r2SCAN run on sodium metaborate (NaBO2) [R-3c] (remark: without LO-TO splitting) finished: highest phonon wavenumber at q = 0 (without LO–TO splitting) = 1582 1/cm
optB86b-vdW run on Li2MgBiH [Immm] finished: computed E_gap = 0.0 eV
r²SCAN+D3 run on PbCl2-type BaBrCl [Pnma] finished: atomic volume = 31 Å^3/atom
r2SCAN run on NaLiAgSn [F-43m] finished: formation energy per atom = -0.2 eV atom⁻¹
r²SCAN+rVV10 run on thallium pertechnetate (TlTcO4) [Pnma] finished: computed E_gap = 2.7 eV
r²SCAN+rVV10 run on CsCaHCl2 [P4/mmm] finished: atomic volume = 27 Å^3/atom
r²SCAN+rVV10 run on Rb2PdSe2 [Immm] finished: net magnetic moment μ = 0.0 Bohr magnetons per atom
r2SCAN run on TlLaMo2O8 [P4/nnc] finished: maximum phonon frequency ω_max at the Gamma point (no NAC) = 933 1/cm, position of the strongest Raman peak between 120 and 400 cm⁻¹ = 309 1/cm, Raman efficiency of the most intense line between 120 and 400 cm⁻¹ = 255.0 10⁻⁹ per cm and steradian, Raman efficiency summed over all non-longitudinal modes between 120 and 400 cm⁻¹ = 749.0 10⁻⁹ per cm and steradian, fraction of the full spectrum's integrated Raman intensity due to the strongest line from 120 to 400 cm⁻¹ = 19 %
r2SCAN run on Ti2SeS2 [C2/m] finished: formation energy per atom = -1.5 eV atom⁻¹
an independent-particle absorption spectrum (r²SCAN, shifted to HSE06's gap) run on thallium hexafluorosilicate (Tl2SiF6) [Fm-3m], gap: HSE06, wavelength: 589, thickness: 500 finished: computed blueshift of the optical absorption onset from the electronic band gap = 0.00 eV, polarization anisotropy of the absorption onset = 0.00 eV
r²SCAN+D4 run on MoPoO4(TeO3) [P3m1] finished: atomic volume = 15 Å^3/atom
r2SCAN run on ScRuTe [F-43m] finished: atomic volume = 21 Å^3/atom
r2SCAN run on Th2Ge [I4/mcm] finished: atomic volume = 28 Å^3/atom
Boltzmann equation in r²SCAN run on Nowotny–Juza lithium zinc arsenide, temperature: 300, grain: 50 finished: average lattice thermal conductivity at 300 K from the Boltzmann transport equation with r2SCAN = 6.59 W/(m·K), κ_lat along the lowest-conductivity axis (T = 300 K, BTE, r²SCAN) = 6.59 W/(m·K), κ_L anisotropy (max/min) at 300 K from the r²SCAN phonon BTE = 1.00, average phonon linewidth-to-frequency ratio at 300 K from the Boltzmann transport equation with r2SCAN = 1.4 %, proportion of κ_L due to wave-like phonon tunnelling at 300 K (Boltzmann equation, r2SCAN) = 1 %, lattice thermal conductivity κ_L at 300 K with 50 nm grains (r2SCAN) = 3.7 W/(m·K)
r²SCAN+rVV10 run on Be(N3)Cl [P2/c] finished: computed direct band gap = 4.44 eV
PBEsol against the same mixture run on AcNiSb [P6_3/mmc], compare: mixture finished: energy above the competing phase assemblage at the GGA-PBEsol level = -17 meV/atom
r2SCAN run on Sr2NiH6 [I4/mmm] finished: net magnetic moment μ = 0.0 Bohr magnetons per atom
r²SCAN+rVV10 run on TlErP2Se6 [P21] finished: theoretical density = 5.88 g/cm^3, signed distance to the hull of all other phases (positive above) = -29 meV/atom
r2SCAN run on CeFeSi2 [P21/m] finished: theoretical density = 6.12 g/cm^3, atomisation energy per atom = 5.09 eV atom⁻¹, N(E_F) = 0.671 per eV per atom
r²SCAN+rVV10 run on Rb2Na2BaP2 [P21/m] finished: net magnetic moment μ = 0.0 Bohr magnetons per atom
HSE06 run on cubic perovskite thallium cadmium fluoride finished: computed direct band gap = 5.52 eV, theoretical density = 7.05 g/cm^3, signed distance to the hull of all other phases (positive above) = -10 meV/atom; vs observed: density = 7.309 g/cm³ (perovskite (cubic), 298 K, X-ray)
r²SCAN+rVV10 run on β-AuSe [C2/m] finished: formation energy per atom = -0.1 eV atom⁻¹; vs observed: formation enthalpy = -3.9 kJ/mol (β, 298 K)
PBEsol run on Mg2NiPd [Fm-3m] finished: atomic volume = 15 Å^3/atom
r²SCAN+rVV10 run on Cu2ZnCl4 [I-42m] finished: hydrostatic piezoelectric coefficient d_h = 0.0 pC/N, highest piezoelectric charge constant in shear = 29.0 pC/N, maximum thickness-shear mode (TSM) coupling k² = 12.0 %
r2SCAN run on Ca2PtI2 [R-3m] finished: atomic volume = 34 Å^3/atom
PBEsol run on PbInNbS2 [R3m] finished: net magnetic moment μ = 0.0 Bohr magnetons per atom
HSE06+D3 run on Ta3O7F [Cmm2] finished: atomic volume = 12 Å^3/atom
r²SCAN+rVV10 run on Cd2ZnTeO6 [P-1] finished: electron density-of-states effective mass = 0.25 m0, smallest principal value of the conduction-band effective mass tensor = 0.25 m0, electron effective mass in the heaviest direction = 0.26 m0, interband spacing to the next-higher band at the electron band edge = 3.14 eV, hole density-of-states effective mass = 5.28 m0, hole effective mass in the lightest direction = 1.20 m0
r2SCAN run on CeB2C [R-3m] finished: atomic volume = 12 Å^3/atom; vs observed: volume = 11.85 Å³/atom (diffraction)
r2SCAN run on LiIn2Ga [P4/mmm] finished: computed E_gap = 0.0 eV
r2SCAN run on ZnBeB2O5 [P21/c], temperature: 300 finished: phonon thermal conductivity κ_ph in the direction where it is highest, from the Boltzmann equation with r2SCAN at 300 K = 9.73 W/(m·K), directionally averaged lattice thermal conductivity κ_l at 300 K for a monoisotopic composition (Peierls–Boltzmann equation, r2SCAN) = 8.18 W/(m·K), fractional four-phonon contribution to the inverse lifetime of heat-carrying phonons at 300 K from Boltzmann transport theory at the r2SCAN level = 9 %, Λ_50 at 300 K (phonon BTE, r2SCAN) = 39.3 nm
r²SCAN+rVV10 run on CaSn2Br6 [P-31m] finished: theoretical density = 4.17 g/cm^3, signed distance to the hull of all other phases (positive above) = 55 meV/atom, atomisation energy per atom = 3.27 eV atom⁻¹